1. HfZrSi$_4$N$_8$ in Pm: HSE06 computed minimum direct band gap 3.381 eV
2. Mg$_2$CdO$_3$ in Immm: PBEsol computed VBM–CBM gap 1.69 eV
3. CdFe$_2$O$_4$ (cadmium ferrite) in I4$_1$/amd, -2% biaxial strain in the (001) plane: PBE maximum atom-resolved spin moment 3.679 Bohr magnetons
4. Hf$_2$TiCrN$_4$ in P2/m, -1.5% biaxial strain in the (100) plane: PBE electronic density of states near the Fermi level (within about 0.2 eV) 0.415 states/eV per atom, spin polarization near E$_F$ -14.37 %, maximum atom-resolved spin moment 1.553 Bohr magnetons, E(ε) − E(0) 7.449 meV per atom, average in-plane normal stress (+ tensile, − compressive) -7.466 GPa
5. VSiC$_2$ in P6$_3$mc: r2SCAN electronic density of states near the Fermi level (within about 0.2 eV) 0.482 states/eV per atom
6. ZnCd3Te4 in P-43m, -3.6% uniaxial strain along [110], other dimensions held: MACE-MPA-0 (machine-learned potential) E(ε) − E(0) 8.667 meV per atom, σ (uniaxial, tension positive) -2.261 GPa
7. ilmenite-type LiNbO3 in R-3: PBEsol computed VBM–CBM gap 3.90 eV; vs lab value: LiNbO3 (trigonal, R3c): band gap = 4.2 eV (single crystal)
8. ZrSnO$_4$ in P$\bar{3}$m1: LDA cell volume per atom 13.2 Å³ per atom
9. W2S3Te in Imm2, +1% uniaxial strain along [100]: B3LYP computed minimum direct band gap 1.459 eV
10. cubic cerium dioxide: HSEsol computed minimum direct band gap 3.752 eV; vs lab value: smallest direct gap = 3.27 eV (cubic fluorite, powder, UV-vis absorption)
11. MnO2 in P42nm: MACE-MPA-0 (machine-learned potential) cell volume per atom 9.8 Å³ per atom; vs lab value: MnO2 (P42/mnm): volume = 9.30 Å³/atom (diffraction)
12. hcp molybdenum, at 6 GPa: LDA electronic density of states near the Fermi level (within about 0.2 eV) 1.240 states/eV per atom, ⟨v$_F$⟩ 5.398 10⁵ m/s
13. cubic niobium monocarbide: r2SCAN electronic density of states near the Fermi level (within about 0.2 eV) 0.353 states/eV per atom, ⟨v$_F$⟩ 8.444 10⁵ m/s
14. TiNbAlC in P$\bar{6}$m2, +1.6% biaxial strain in the (0001) plane: LDA cell volume per atom 13.9 Å³ per atom
15. antiperovskite Fe$_3$GaN, spins alternating (111) planes: revPBE net spin moment 0.00 μ_B/atom
16. GaP (gallium(III) phosphide) in P6$_3$/mmc: TPSS cell volume per atom 17.1 Å³ per atom; vs lab value: GaP (F-43m): volume = 20.24 Å³/atom (diffraction)
17. CdZnGa$_4$O$_8$ in F$\bar{4}$3m, -2.4% uniaxial strain along [110]: PBE conduction-band effective mass 0.22 m_e
18. tellurium-I: LDA stiffness matrix element C44 49.20 GPa, Voigt-Reuss-Hill Poisson ratio ν$_{VRH}$ 0.239, longitudinal sound speed in the polycrystalline material 3.330 km/s, polycrystalline transverse sound velocity 1.949 km/s, Debye temperature from elastic constants 202.4 K; vs lab value: C44 = 31.2 GPa (trigonal, single crystal), Poisson's ratio = 0.33 (hexagonal), longitudinal speed of sound = 2610 m/s, or 2.61 km/s, transverse speed of sound = 1.41 km/s (polycrystal, 98% dense, ultrasonic pulse-echo), Debye temperature = 153 K (low temperature limit)
19. MoN (molybdenum mononitride) in I4/mmm: PBE+D3(BJ) density 8.023 g/cm^3, average nearest-neighbor distance 2.072 angstrom, cell length a 2.842 angstrom, unit-cell edge length c 11.27 angstrom, minimum Mo–neighbor distance d$_{min}$ 2.072 angstrom; vs lab value: MoN (phase not stated): density = 9180 kg/m³, or 9.18 g/cm³
20. Au3Ag2Cu2Al2 in P3m1: PBEsol formation energy from the elements -0.17 eV/atom
21. WGeSi in Pm, +1% biaxial strain in the (001) plane: PBE computed VBM–CBM gap 0.00 eV
22. rutile stannic oxide, -1.5% uniaxial strain along [001]: PBE conduction-band effective mass 0.18 m_e; vs lab value: unstrained SnO2 (P42/mnm): electron mass = 0.3 m_e (density-of-states)
23. Ta$_2$Zr$_4$CN$_5$ in P3m1: PBEsol (remark: doubtful: it includes the strain energy of another functional's geometry) formation energy from the elements -1.41 eV/atom
24. CoNi$_2$RuSi$_4$ in Pm, at 6 GPa: SevenNet-l3i5 (machine-learned potential) cell volume per atom 12.2 Å³ per atom